Calculated properties

AM05 gives MgScPdSn (space group F-43m) a theoretical band gap of 0.00 eV.
B1WC predicts that Rb2TlRhF6 (space group Fm-3m) has a theoretical band gap of 4.00 eV.
HISS gives Co3N (space group P6_322) (-0.75% (11-20) biaxial strain) (remark: doubtful: the cell isn't fully relaxed) a theoretical band gap of 0.00 eV.
AM05 gives Zn2PdLaCa (space group Imm2) (+2.4% (100) biaxial strain) a theoretical band gap of 0.00 eV.
HISS+SOC predicts that Cu3PO4 (space group P-3m1) has a theoretical band gap of 2.62 eV.
r2SCAN gives SnLiAs (space group R-3m) ((10-10) in-plane biaxial strain of -3%, no out-of-plane cell relaxation) a theoretical band gap of 0.00 eV.
N12 gives NiV5 (space group Cmmm) (at 4.5 GPa) a theoretical band gap of 0.00 eV.
DD-r2SCANH+SOC predicts that AlBiF6 (space group R-3) (at 8 GPa) has a theoretical band gap of 8.28 eV.
LAK predicts that Be2SrPAs (space group I4mm) has a theoretical band gap of 0.98 eV.
GW (G0W0@HSE06) predicts that ordered Sn0.25Ge0.75S (space group Pm) (-1.2% (001) biaxial strain) has a theoretical band gap of 1.42 eV. When Sn0.25Ge0.75S (Pnma) is measured, the band gap is 1.4 eV (nanostructure, diffuse reflectance).
HISS predicts that Cd2SnO4 (space group Pbam) has a theoretical band gap of 3.17 eV.
HSE06 predicts that HfBi2CaO6 (space group R3) (-3.6% (0001) biaxial strain) has a theoretical band gap of 4.25 eV.
PBEsol+DMFT gives NbO (space group P4/nmm) (cell parameters taken from VO) a theoretical band gap of 0.00 eV. Experimentally, unstrained NbO (Pm-3m) has a band gap of 0 eV (a metal, no gap).
PBEsol gives Al3CoTa2 (space group R-3m) (at 2.5 GPa) a theoretical band gap of 0.00 eV.
r2SCAN gives ordered Rb2Se0.5Te0.5 (space group P4/mmm) a theoretical band gap of 2.18 eV.
AM05 predicts that W2Cr3Mo (space group Amm2) has a theoretical band gap of 0.00 eV.
PBEsol predicts that CuScSi (space group P-62m) (cell parameters taken from ScRuSi) has a theoretical band gap of 0.00 eV.
r2SCAN predicts that PdHfGe (space group Pnma) has a theoretical band gap of 0.00 eV.
optB88-vdW gives Mo5Al (space group Cmmm) a theoretical band gap of 0.00 eV.
HSE06+D3(BJ) gives WTaS2Se2 (space group P3m1) (+1% (0001) biaxial strain) a theoretical band gap of 0.00 eV.
LDA (VWN) predicts that IrNiRu (space group I4mm) has a theoretical band gap of 0.00 eV.
HISS gives Lu2BiPO8 (space group C2) a theoretical band gap of 4.06 eV.
mBJ gives chalcopyrite AlCuS2 a theoretical band gap of 2.48 eV. When it is measured, the band gap is 3.5 eV (chalcopyrite, 298 K).
HSE06 predicts that ordered CuAl0.5Ga0.5Te2 (space group I-4) has a theoretical band gap of 1.63 eV. Experimentally, CuAl0.5Ga0.5Te2 (alloy, I-42d) has a band gap of 1.45 eV (nanostructure).
HSE06 gives B3P2Sb (space group Imm2) a theoretical band gap of 1.19 eV.
r2SCAN predicts that Cu2Sn2Ca3As4 (space group P-3m1) has a theoretical band gap of 0.00 eV.
LDA predicts that GaNiMo2 (space group F-43m) has a theoretical band gap of 0.00 eV.
SCAN0 predicts that Hg2SiGeP4 (space group I-4) has a theoretical band gap of 2.38 eV.
GW (G0W0@HSE06) gives LiS (space group P-1) a theoretical band gap of 3.82 eV.
r2SCAN gives ordered Hg0.75Cd0.25S0.5Se0.5 (space group Cmm2) a theoretical band gap of 0.00 eV.
TPSSh predicts that InNaK2I4 (space group P2/m) has a theoretical band gap of 3.47 eV.
HSE06 gives SnPb2S2Te (space group P3m1) a theoretical band gap of 0.62 eV.